Computed values

crystal; symmetry; system; theory; V/N [A^3/atom]; expt.
hexagonal HfAl3C3; No. 194; -; GGA-PBE; 11.7; -
rhombohedral NiScO3; No. 146; -; r²SCAN; 10.2; -
orthorhombic V2O5 (vanadium(V) oxide); No. 62; -; r2SCAN+rVV10; 12.4; V2O5 (Pmmn): volume 12.65 Å³/atom (diffraction)
monoclinic TbNbO4 (terbium niobate); No. 12; -; r²SCAN; 15.4; TbNbO4 (C2/c): volume 12.99 Å³/atom (296 K, diffraction)
tetragonal PaOs4B4; No. 86; -; GGA-PBEsol; 12.4; -
tetragonal Li2Ti2O5 (lithium dititanate); No. 129; -; HSE; 11.2; -
Ba6Co5NbO17; P1; -; r2SCAN+U; 13.8; -
monoclinic Na2GeTaO5F; No. 7; -; r²SCAN; 11.2; -
cesium silver bismuth chloride double perovskite; -; -; r²SCAN; 31.6; volume 31.43 Å³/atom (293 K, diffraction)
rhombohedral NaEuS2; No. 166; -; r²SCAN; 23.8; -
CsLiSO4; Pna21; -; r2SCAN0; 16.0; CsLiSO4 (Pnma): volume 16.19 Å³/atom (diffraction)
orthorhombic SrBiO2Br; No. 63; -; GGA-PBE; 22.1; volume 20.88 Å³/atom (diffraction)
monoclinic LuMgV2O6; No. 4; -; r2SCAN+U; 10.3; -
Li3TaO4; Pmn21; -; HSE; 11.3; Li3TaO4 (C2/c): volume 9.43 Å³/atom (293 K, diffraction)
rhombohedral Na2LuYS4; No. 166; -; r²SCAN; 22.1; -
triclinic C2H5O3Br; No. 1; spin polarisation off; r2SCAN+D4; 11.1; -
Bi2CdFeO6; R3; -; r²SCAN; 13.7; -
Hf3Co4Si4; Immm; -; GGA-PBE; 13.9; -
tetragonal BaZrN2; No. 129; -; r²SCAN; 18.3; -
monoclinic MnSbO2(OH); No. 9; -; BEEF-vdW; 14.6; -
CsCeCuS3; Cmcm; -; r2SCAN+rVV10; 26.3; -
tetragonal Os8In2P; No. 123; -; r²SCAN; 15.3; -
hexagonal Ba8Ni; No. 187; -; r²SCAN; 58.6; -
PbBrF; P4/nmm; -; r²SCAN; 22.5; volume 22.10 Å³/atom (diffraction)